Relaxed structures from a DFT study of Pd on Al's site in MgAl2O4 (Fd-3m)

They can include metastable forms and reference structures, such as a clean host or a free molecule. Learned potentials proposed many of the starting structures, and made any amorphous part.

A periodic cell (Al23Mg12O48Pd, charge -1, net moment 2 μB), relaxed in HSE06:
84
Lattice="-8.0847 -4.0424 4.0424 -4.0424 4.0424 8.0847 -4.0424 8.0847 -4.0424" pbc="T T T"
Al -3.997 6.104 -1.978
Al -6.063 8.082 -2.011
O -5.936 6.173 -1.917
O -9.943 3.964 -0.133
O -4.17 6.211 -0.061
O -5.98 7.969 -0.103
Al -2.018 2.024 -0.001
Al -8.05 4.043 -0.032
Al -6.062 6.063 -0.001
O -3.929 1.906 0.113
O -6.143 4.158 0.102
O -7.954 5.917 0.061
Mg -7.09 1.014 1.012
Mg -11.149 4.982 0.975
Mg -7.082 9.096 1.017
O -3.934 0.107 1.914
O -2.136 1.91 1.914
O -7.95 4.122 1.86
O -6.186 5.955 1.916
O -8.281 7.884 1.897
O -10.156 1.976 1.968
Al -4.04 2.021 2.021
Al -6.06 4.046 2.011
Al -8.125 6.023 1.978
Al -10.069 0.05 2.056
O -5.945 2.133 2.128
O -4.146 3.935 2.128
O -10.052 6.109 2.074
O -8.161 -0.116 2.166
O -12.258 3.963 2.182
Mg -5.052 -1.013 3.05
Mg -5.058 7.073 3.042
Mg -9.058 3.102 3.067
O -8.282 5.929 3.843
O -10.228 7.884 3.844
O -8.201 -1.936 3.924
O -4.151 2.137 3.929
O -5.944 3.93 3.93
O -9.958 -0.116 3.963
Al -8.083 0 4.042
Al -6.063 2.018 4.043
Al -4.037 4.042 4.038
Al -10.147 6.023 4
Pd -8.083 8.084 4.042
O -6.207 0.116 4.121
Al -12.157 4.042 4.074
O -7.965 1.936 4.16
O -10.265 4.122 4.175
O -12.064 5.917 4.171
O -5.938 8.285 4.24
O -7.883 10.241 4.241
Mg -11.113 1.013 5.034
Mg -11.108 9.096 5.043
Mg -7.075 5.05 5.05
O -8.004 0.116 5.918
O -3.929 4.155 5.945
O -10.208 5.954 5.939
Al -6.096 -0.05 6.029
O -6.167 1.898 5.958
O -12.023 4.158 5.982
Al -8.082 2.018 6.062
Al -10.114 4.045 6.065
Al -12.125 6.064 6.063
O -12.228 7.969 6.145
Al -14.136 8.082 6.062
O -9.997 2.132 6.18
O -8.194 3.93 6.182
O -14.042 6.173 6.188
O -5.956 6.187 6.169
O -7.884 8.285 6.187
Mg -9.075 -1.013 7.072
Mg -5.048 3.034 7.076
Mg -9.083 7.073 7.067
O -8.196 2.137 7.974
O -9.997 3.935 7.979
O -12.185 6.211 7.955
Al -10.104 2.021 8.084
Al -8.087 4.043 8.089
Al -14.103 6.104 8.127
O -10.211 0.107 8.191
O -12.012 1.905 8.195
O -6.18 4.154 8.196
O -10.211 1.91 9.989
Al -12.126 2.025 10.107

A periodic cell (Al23Mg12O48Pd, charge -2, net moment 1 μB), relaxed in HSE06 with forces of up to 0.14 eV/Å left:
84
Lattice="-8.0847 -4.0424 4.0424 -4.0424 4.0424 8.0847 -4.0424 8.0847 -4.0424" pbc="T T T"
Al -3.98 6.151 -1.979
Al -6.074 8.09 -1.995
O -5.935 6.194 -1.926
O -9.863 4.015 -0.173
Al -8.006 4.043 -0.077
O -6.021 7.968 -0.075
Al -2.024 2.027 -0.009
O -7.928 5.907 0.044
Al -6.062 6.064 0
O -4.195 6.22 -0.044
O -3.936 1.912 0.106
O -6.102 4.159 0.074
Mg -11.194 4.866 0.93
Mg -7.105 1.025 1.008
Mg -7.112 9.082 1.067
O -7.909 4.07 1.78
O -3.943 0.11 1.916
O -2.147 1.92 1.914
O -6.188 5.933 1.926
O -8.299 7.821 1.879
O -10.111 2.028 2.013
Al -4.041 2.021 2.021
Al -6.048 4.037 1.995
Al -8.143 5.976 1.979
O -10.096 6.056 2.029
Al -10.135 7.987 1.99
Al -10.073 0.098 2.052
O -5.934 2.123 2.128
O -4.137 3.933 2.126
O -8.159 -0.115 2.173
O -12.298 4.015 2.262
Mg -5.049 -1.026 3.065
Mg -9.013 3.219 3.111
Mg -5.108 7.087 3.071
O -8.36 5.61 3.765
O -10.247 7.821 3.826
O -8.209 -1.949 3.916
O -4.145 2.13 3.937
O -5.933 3.922 3.932
O -9.952 -0.115 3.965
Al -8.083 0 4.042
Al -4.036 4.042 4.037
Al -10.146 5.976 3.982
Pd -8.083 8.085 4.042
O -6.213 0.115 4.119
Al -6.057 2.015 4.051
Al -12.202 4.042 4.119
O -7.957 1.949 4.168
O -10.345 4.07 4.215
O -12.082 5.907 4.197
O -5.919 8.349 4.258
O -7.806 10.56 4.319
Mg -11.116 1.026 5.019
Mg -7.084 5.051 5.042
Mg -11.057 9.083 5.014
O -8.006 0.115 5.912
O -3.929 4.163 5.934
O -10.199 5.933 5.937
O -6.157 1.883 5.968
O -12.05 4.159 6.023
Al -8.074 2.015 6.068
Al -10.13 4.037 6.076
Al -12.125 6.064 6.063
O -12.199 7.968 6.104
Al -14.12 8.09 6.051
O -9.997 2.123 6.191
O -8.193 3.922 6.192
O -14.052 6.194 6.189
O -5.966 6.202 6.158
O -7.867 8.348 6.205
Mg -9.054 7.087 7.017
Mg -9.06 -1.026 7.076
Mg -5.039 3.034 7.085
O -12.168 6.22 7.93
O -8.188 2.131 7.98
O -9.998 3.933 7.987
Al -10.104 2.021 8.085
Al -8.087 4.043 8.089
Al -14.104 6.152 8.144
O -10.209 0.11 8.182
O -12.019 1.912 8.189
O -6.19 4.163 8.195
O -10.21 1.92 9.978
Al -12.133 2.027 10.101

A periodic cell (Al23Mg12O48Pd, charge -3), relaxed in HSE06:
84
Lattice="-8.0847 -4.0424 4.0424 -4.0424 4.0424 8.0847 -4.0424 8.0847 -4.0424" pbc="T T T"
Al -4.001 6.11 -1.956
Al -6.076 8.095 -1.959
O -3.802 4.284 -1.761
O -5.968 6.224 -1.846
O -9.827 4.019 -0.183
Al -7.995 4.051 -0.063
Al -2.016 2.008 -0.009
O -7.915 5.889 0.045
Al -6.066 6.083 0.032
O -4.187 6.237 -0.012
O -6.017 7.993 -0.034
O -3.936 1.893 0.113
O -6.102 4.152 0.104
Mg -11.198 4.807 0.916
Mg -7.102 0.999 1.012
Mg -7.14 9.094 1.11
O -8.354 7.792 1.739
O -7.918 4.099 1.833
O -3.949 0.108 1.927
O -2.14 1.916 1.925
O -6.179 5.944 1.932
Al -10.115 0.049 2.003
O -10.117 1.985 2.001
Al -4.039 2.016 2.023
Al -6.052 4.05 2.002
O -10.095 6.002 2.011
Al -8.148 6.016 1.998
O -8.173 -0.148 2.144
O -5.942 2.126 2.115
O -4.134 3.926 2.124
O -12.302 4.004 2.28
Mg -5.036 -1.036 3.094
Mg -9.056 3.162 3.062
Mg -5.108 7.093 3.078
O -10.433 7.744 3.74
O -8.319 5.865 3.81
O -8.202 -1.984 3.906
O -4.157 2.132 3.929
O -5.943 3.937 3.913
O -9.944 -0.155 3.963
Al -8.104 -0.012 4.006
Al -6.088 2.018 4.019
Al -4.032 4.031 4.036
Al -10.131 5.983 3.967
Pd -8.606 8.808 3.968
O -6.253 0.113 4.065
O -7.998 1.942 4.114
Al -12.193 4.045 4.128
O -10.295 4.092 4.201
O -12.092 5.878 4.209
O -5.942 8.327 4.238
O -7.719 10.67 4.343
Mg -11.114 0.992 4.991
Mg -7.107 5.07 5.015
Mg -10.997 9.107 4.988
O -8.035 0.115 5.858
O -6.228 1.935 5.87
O -3.922 4.14 5.93
O -10.197 5.936 5.943
Al -6.112 -0.11 5.983
Al -8.092 2.014 6.027
O -12.023 4.152 6.032
Al -10.122 4.041 6.072
Al -12.104 6.071 6.06
O -12.164 7.972 6.098
Al -14.092 8.085 6.052
O -10.004 2.119 6.173
O -8.205 3.931 6.176
O -14.021 6.194 6.189
O -5.965 6.16 6.154
Mg -9.06 7.081 7.03
Mg -9.016 -1.025 7.08
Mg -5.072 2.993 7.073
O -12.147 6.219 7.944
O -8.19 2.129 7.96
O -9.992 3.922 7.985
Al -10.095 2.009 8.077
Al -8.081 4.03 8.09
Al -14.07 6.111 8.138
O -10.196 0.1 8.177
O -12.01 1.896 8.184
O -6.19 4.15 8.208
O -10.199 1.911 9.974
Al -12.131 2.002 10.099

A periodic cell (Al23Mg12O48Pd, charge +1), relaxed in DD-RSH-CAM:
84
Lattice="-8.0847 -4.0424 4.0424 -4.0424 4.0424 8.0847 -4.0424 8.0847 -4.0424" pbc="T T T"
Al -4.023 6.112 -1.971
O -5.927 6.179 -1.904
O -9.981 3.94 -0.106
O -4.149 6.185 -0.095
O -5.946 7.971 -0.108
Al -2.017 2.026 0.009
Al -8.068 4.047 -0.006
Al -6.058 6.069 0.005
O -3.921 1.913 0.119
O -6.171 4.166 0.119
O -7.968 5.952 0.106
Mg -7.055 1.014 1.02
Mg -11.122 5.06 1.005
Mg -7.049 9.123 0.995
O -3.92 0.116 1.91
O -10.208 1.919 1.92
O -2.133 1.91 1.912
O -7.968 4.155 1.907
O -6.19 5.958 1.915
Al -2.02 0.009 2.024
Al -4.037 2.026 2.027
Al -6.054 4.043 2.029
Al -8.094 6.026 1.983
O -8.187 -0.102 2.143
Al -10.059 0.019 2.069
O -5.942 2.142 2.141
O -12.233 3.94 2.147
O -4.154 3.936 2.143
O -9.993 6.176 2.134
O -8.212 7.955 2.097
Mg -5.051 -1.004 3.023
Mg -9.079 3.034 3.048
Mg -5.027 7.057 3.017
O -8.199 -1.898 3.929
O -9.985 -0.102 3.94
O -4.153 2.14 3.935
O -5.946 3.932 3.936
O -8.214 6.139 3.913
O -10.03 7.955 3.916
Al -8.08 0.005 4.048
Al -6.057 2.027 4.044
Al -4.036 4.047 4.047
Al -10.145 6.026 4.033
Pd -8.08 8.089 4.048
Al -12.133 4.047 4.059
O -6.174 0.112 4.156
O -7.96 1.908 4.167
O -10.221 4.155 4.159
O -12.022 5.952 4.16
O -6.129 8.224 4.18
O -7.945 10.04 4.183
Mg -11.108 1.014 5.072
Mg -7.048 5.041 5.08
Mg -11.132 9.123 5.079
O -10.213 5.958 5.937
Al -6.101 -0.009 6.027
O -7.972 0.112 5.953
O -6.169 1.893 5.959
O -12.008 4.166 5.957
O -3.926 4.162 5.957
O -7.947 8.224 5.998
Al -8.083 2.027 6.071
Al -10.098 4.043 6.074
Al -12.122 6.069 6.069
O -9.986 2.142 6.186
O -8.191 3.932 6.182
O -14.031 6.179 6.201
O -5.948 6.201 6.18
O -12.236 7.971 6.181
Mg -9.104 -1.004 7.076
Mg -5.069 3.054 7.059
Mg -9.11 7.057 7.101
O -8.193 2.14 7.974
O -9.984 3.936 7.974
O -12.223 6.185 7.979
Al -10.101 2.026 8.09
Al -8.081 4.047 8.091
Al -14.099 6.112 8.105
O -10.217 0.116 8.207
O -12.008 1.913 8.206
O -6.171 4.162 8.202
O -10.215 1.91 9.995
Al -10.103 0.009 10.107
Al -12.118 2.026 10.11

A periodic cell (Al23Mg12O48Pd, net moment 1 μB), relaxed in DD-RSH-CAM with forces of up to 0.13 eV/Å left:
84
Lattice="-8.0847 -4.0424 4.0424 -4.0424 4.0424 8.0847 -4.0424 8.0847 -4.0424" pbc="T T T"
Al -4.017 6.133 -2
O -5.938 6.188 -1.913
O -9.947 3.971 -0.13
O -4.165 6.19 -0.097
O -5.967 7.968 -0.102
Al -2.026 2.027 -0.004
Al -8.058 4.042 -0.025
Al -6.061 6.064 0
O -3.929 1.911 0.112
O -6.156 4.159 0.102
O -7.957 5.937 0.097
Mg -7.07 1.018 1.008
Mg -11.142 5.023 0.983
Mg -7.07 9.104 1.014
O -3.928 0.114 1.907
O -10.182 1.937 1.943
O -2.141 1.912 1.906
O -7.954 4.114 1.864
O -6.185 5.939 1.913
Al -2.024 0.008 2.026
Al -4.04 2.021 2.021
Al -6.056 4.035 2.016
Al -8.106 5.994 2
O -8.186 -0.106 2.142
Al -10.072 0.038 2.053
O -5.939 2.131 2.136
O -4.153 3.928 2.135
O -10.026 6.147 2.099
O -8.228 7.909 2.056
O -12.254 3.971 2.178
Mg -5.048 -1.018 3.03
Mg -5.055 7.066 3.029
Mg -9.066 3.062 3.059
O -8.209 -1.91 3.916
O -9.982 -0.106 3.94
O -4.151 2.132 3.93
O -5.939 3.916 3.93
O -8.267 5.924 3.858
O -10.068 7.909 3.896
Al -8.083 0 4.042
Al -6.055 2.016 4.046
Al -4.038 4.043 4.04
Al -10.125 5.994 4.019
Pd -8.086 8.085 4.043
O -6.183 0.106 4.145
Al -12.15 4.042 4.067
O -7.957 1.91 4.168
O -10.261 4.114 4.171
O -12.028 5.937 4.167
O -6.098 8.26 4.188
O -7.898 10.245 4.227
Mg -11.117 1.018 5.055
Mg -7.065 5.023 5.06
Mg -11.111 9.104 5.055
O -7.979 0.107 5.942
O -3.929 4.169 5.941
O -10.211 5.939 5.94
Al -6.092 -0.038 6.032
O -6.162 1.885 5.962
O -12.023 4.159 5.969
O -7.936 8.261 6.029
Al -8.079 2.015 6.071
Al -10.109 4.035 6.069
Al -12.125 6.064 6.063
O -9.989 2.13 6.186
O -8.194 3.916 6.186
O -14.038 6.188 6.186
O -5.961 6.199 6.164
O -12.227 7.968 6.158
Mg -9.095 -1.018 7.077
Mg -5.058 3.061 7.067
Mg -9.095 7.066 7.07
O -8.195 2.132 7.974
O -9.989 3.928 7.972
O -12.222 6.19 7.959
Al -10.104 2.021 8.085
Al -8.084 4.043 8.087
Al -14.125 6.134 8.108
O -10.218 0.114 8.197
O -12.013 1.911 8.196
O -6.184 4.169 8.196
O -10.219 1.912 9.983
Al -10.099 0.008 10.1
Al -12.129 2.027 10.099

A periodic cell (Al23Mg12O48Pd, charge -1, net moment 2 μB), relaxed in DD-RSH-CAM:
84
Lattice="-8.0847 -4.0424 4.0424 -4.0424 4.0424 8.0847 -4.0424 8.0847 -4.0424" pbc="T T T"
Al -3.999 6.104 -1.981
Al -6.063 8.081 -2.013
O -5.937 6.176 -1.914
O -9.941 3.958 -0.136
O -4.171 6.215 -0.068
O -5.976 7.965 -0.109
Al -2.018 2.023 -0.001
Al -8.052 4.042 -0.031
Al -6.061 6.064 0
O -3.926 1.902 0.118
O -6.147 4.163 0.109
O -7.952 5.912 0.067
Mg -7.09 1.014 1.011
Mg -11.148 4.985 0.976
Mg -7.085 9.091 1.01
O -3.932 0.111 1.91
O -2.139 1.907 1.911
O -7.947 4.127 1.858
O -6.186 5.951 1.913
O -8.285 7.88 1.9
O -10.159 1.973 1.966
Al -4.04 2.021 2.021
Al -6.06 4.046 2.013
Al -8.124 6.024 1.98
Al -10.069 0.05 2.056
O -5.942 2.136 2.131
O -4.149 3.932 2.132
O -10.049 6.112 2.076
O -8.165 -0.119 2.171
O -12.26 3.958 2.184
Mg -5.052 -1.014 3.05
Mg -5.051 7.079 3.045
Mg -9.059 3.1 3.066
O -8.284 5.934 3.841
O -10.225 7.88 3.84
O -8.205 -1.935 3.919
O -4.154 2.14 3.924
O -5.94 3.927 3.927
O -9.954 -0.119 3.959
Al -8.082 0 4.042
Al -6.062 2.019 4.043
Al -4.037 4.042 4.039
Al -10.145 6.024 4.001
Pd -8.083 8.085 4.042
O -6.212 0.119 4.125
Al -12.156 4.042 4.073
O -7.96 1.935 4.165
O -10.267 4.127 4.177
O -12.058 5.912 4.173
O -5.94 8.289 4.245
O -7.881 10.235 4.244
Mg -11.113 1.014 5.035
Mg -7.078 5.046 5.047
Mg -11.114 9.091 5.04
O -8 0.119 5.913
O -3.925 4.158 5.942
O -10.211 5.951 5.939
Al -6.096 -0.05 6.028
O -6.171 1.897 5.954
O -12.016 4.163 5.978
Al -8.082 2.019 6.063
Al -10.112 4.046 6.065
Al -12.125 6.064 6.063
O -12.234 7.965 6.148
Al -14.138 8.081 6.061
O -9.994 2.136 6.183
O -8.198 3.927 6.185
O -14.039 6.176 6.188
O -5.952 6.188 6.173
O -7.88 8.289 6.185
Mg -9.075 -1.014 7.073
Mg -5.045 3.039 7.08
Mg -9.08 7.079 7.074
O -8.201 2.14 7.971
O -9.993 3.932 7.976
O -12.192 6.215 7.954
Al -10.104 2.021 8.085
Al -8.086 4.042 8.088
Al -14.105 6.104 8.126
O -10.214 0.111 8.193
O -12.007 1.903 8.198
O -6.183 4.158 8.2
O -10.214 1.907 9.986
Al -12.126 2.023 10.106

A periodic cell (Al23Mg12O48Pd, charge -2, net moment 1 μB), relaxed in DD-RSH-CAM:
84
Lattice="-8.0847 -4.0424 4.0424 -4.0424 4.0424 8.0847 -4.0424 8.0847 -4.0424" pbc="T T T"
Al -3.982 6.149 -1.98
Al -6.071 8.085 -1.997
O -5.938 6.192 -1.925
O -9.871 4.005 -0.172
Al -8.016 4.042 -0.066
O -6.011 7.963 -0.084
Al -2.022 2.026 -0.009
O -7.927 5.902 0.047
Al -6.061 6.064 0
O -4.195 6.226 -0.047
O -3.929 1.908 0.112
O -6.112 4.165 0.083
Mg -11.186 4.88 0.939
Mg -7.104 1.025 1.008
Mg -7.114 9.074 1.05
O -7.911 4.08 1.789
O -3.938 0.114 1.912
O -2.149 1.913 1.913
O -6.185 5.935 1.924
O -8.309 7.815 1.861
O -10.119 2.019 2.007
Al -4.04 2.021 2.021
Al -6.052 4.042 1.997
Al -8.141 5.978 1.979
O -10.089 6.066 2.035
Al -10.137 7.991 1.988
Al -10.071 0.094 2.054
O -5.931 2.13 2.129
O -4.143 3.929 2.13
O -8.159 -0.119 2.179
O -12.297 4.005 2.253
Mg -5.049 -1.025 3.063
Mg -9.022 3.204 3.103
Mg -5.09 7.096 3.073
O -8.359 5.636 3.766
O -10.264 7.814 3.816
O -8.213 -1.952 3.912
O -4.152 2.135 3.93
O -5.929 3.918 3.927
O -9.946 -0.119 3.966
Al -8.083 0 4.042
Al -4.036 4.043 4.039
Al -10.145 5.978 3.984
Pd -8.083 8.085 4.042
O -6.219 0.119 4.119
Al -6.059 2.016 4.051
Al -12.191 4.042 4.108
O -7.952 1.952 4.173
O -10.336 4.08 4.214
O -12.078 5.902 4.197
O -5.902 8.355 4.268
O -7.807 10.534 4.318
Mg -11.117 1.025 5.021
Mg -7.089 5.038 5.035
Mg -11.075 9.073 5.011
O -8.006 0.119 5.905
O -3.925 4.167 5.931
O -10.201 5.935 5.94
O -6.16 1.891 5.965
O -12.041 4.165 6.013
Al -8.073 2.016 6.067
Al -10.128 4.042 6.073
Al -12.125 6.064 6.063
O -12.209 7.963 6.114
Al -14.122 8.085 6.053
O -9.995 2.13 6.194
O -8.198 3.918 6.196
O -14.049 6.192 6.187
O -5.963 6.194 6.161
O -7.857 8.355 6.223
Mg -9.051 7.096 7.034
Mg -9.061 -1.025 7.076
Mg -5.034 3.047 7.091
O -12.172 6.226 7.929
O -8.195 2.135 7.974
O -9.995 3.929 7.982
Al -10.104 2.021 8.084
Al -8.086 4.042 8.088
Al -14.105 6.149 8.143
O -10.212 0.114 8.187
O -12.013 1.908 8.196
O -6.194 4.167 8.2
O -10.212 1.913 9.975
Al -12.134 2.026 10.103

A periodic cell (Al23Mg12O48Pd, charge -3), relaxed in DD-RSH-CAM:
84
Lattice="-8.0847 -4.0424 4.0424 -4.0424 4.0424 8.0847 -4.0424 8.0847 -4.0424" pbc="T T T"
Al -6.073 8.09 -1.964
Al -3.991 6.117 -1.948
O -5.959 6.22 -1.851
O -3.791 4.301 -1.753
O -9.83 4.011 -0.187
Al -8.002 4.05 -0.061
Al -2.017 2.009 -0.009
O -7.912 5.883 0.043
Al -6.065 6.079 0.027
O -4.188 6.243 -0.015
O -6.011 7.981 -0.046
O -3.931 1.891 0.118
O -6.11 4.155 0.108
Mg -11.195 4.809 0.919
Mg -7.104 1.001 1.01
Mg -7.141 9.079 1.091
O -8.366 7.786 1.729
O -7.916 4.103 1.828
O -3.943 0.111 1.924
O -2.144 1.908 1.923
O -6.18 5.943 1.926
Al -10.11 0.058 2.009
O -10.114 1.99 2.004
Al -4.039 2.016 2.024
Al -6.055 4.051 2.002
O -10.093 6.004 2.011
Al -8.151 6.016 1.994
O -5.938 2.129 2.121
O -4.139 3.922 2.128
O -8.171 -0.15 2.155
O -12.304 3.999 2.281
Mg -5.039 -1.035 3.093
Mg -9.051 3.16 3.065
Mg -5.1 7.1 3.08
O -10.442 7.737 3.726
O -8.33 5.846 3.798
O -8.209 -1.985 3.9
O -4.16 2.137 3.925
O -5.94 3.935 3.908
O -9.939 -0.157 3.965
Al -8.105 -0.01 4.008
Al -6.087 2.02 4.022
Al -4.034 4.032 4.037
Al -10.133 5.983 3.964
Pd -8.621 8.804 3.968
O -6.259 0.116 4.07
O -7.99 1.944 4.123
Al -12.19 4.047 4.125
O -10.297 4.096 4.204
O -12.093 5.873 4.213
O -5.916 8.339 4.254
O -7.715 10.655 4.357
Mg -11.115 0.995 4.995
Mg -7.111 5.069 5.01
Mg -11.012 9.092 4.984
O -8.033 0.12 5.853
O -6.228 1.934 5.871
O -3.92 4.146 5.926
O -10.2 5.937 5.944
Al -6.117 -0.118 5.979
Al -8.088 2.016 6.029
O -12.017 4.157 6.025
Al -10.121 4.045 6.069
Al -12.106 6.069 6.061
O -12.175 7.963 6.103
Al -14.096 8.082 6.053
O -9.998 2.125 6.178
O -8.209 3.93 6.18
O -14.026 6.193 6.191
O -5.963 6.165 6.157
Mg -9.053 7.093 7.037
Mg -9.017 -1.024 7.08
Mg -5.062 3 7.083
O -12.152 6.225 7.941
O -8.193 2.135 7.958
O -9.988 3.92 7.981
Al -10.095 2.011 8.077
Al -8.08 4.032 8.089
Al -14.07 6.113 8.142
O -10.2 0.105 8.181
O -12.006 1.893 8.189
O -6.194 4.154 8.209
O -10.202 1.904 9.971
Al -12.132 2.004 10.099
